First-principles data

[DFT-r2SCAN] Sc3Cd2InO8 (Cm, no. 8): cell parameter a = 18.50 Å, cell parameter along the b axis = 3.434 Å, unit-cell edge length c = 5.990 Å
[DFT-r2SCAN] C15 LaRh2: cell parameter a = 7.651 Å; vs experiment: a = 7.646 Å (C15, X-ray diffraction)
[DFT-r2SCAN] CrRh (Cmmm, no. 65): cell parameter a = 5.717 Å, cell parameter along the b axis = 6.621 Å, unit-cell edge length c = 2.670 Å, volumetric mass density = 10.18 g/cm3, average nearest-neighbor distance = 2.382 Å
[DFT-r2SCAN] Mg3Cu2Zn2P4 (P-3m1): cell parameter a = 3.911 Å, unit-cell edge length c = 13.51 Å
[DFT-HSE06] Cs2PdI2Cl4 (I4/mmm, no. 139): cell parameter a = 8.314 Å, unit-cell edge length c = 9.093 Å, volumetric mass density = 4.057 g/cm3, average nearest-neighbor distance = 2.727 Å, minimum interatomic distance = 2.304 Å; vs experiment: a = 8.146, c = 8.991 Å
[DFT-r2SCAN] TiNbCo5Al (P4/mmm): cell parameter a = 3.815 Å, unit-cell edge length c = 6.567 Å
[DFT-r2SCAN] Ag2ZnSnS2Te2 (Fmm2, no. 42): cell parameter a = 8.095 Å, cell parameter along the b axis = 8.628 Å, unit-cell edge length c = 12.50 Å
[DFT-PBEsol] fct CoPt, Zr_{Co}, 1 in every 16 substituted: cell parameter a = 2.673 Å, unit-cell edge length c = 3.707 Å, ⟨dNN⟩ (dopant site, 12-fold coordination) = 2.724 Å, relative variation of the volume per atom = 2.242 %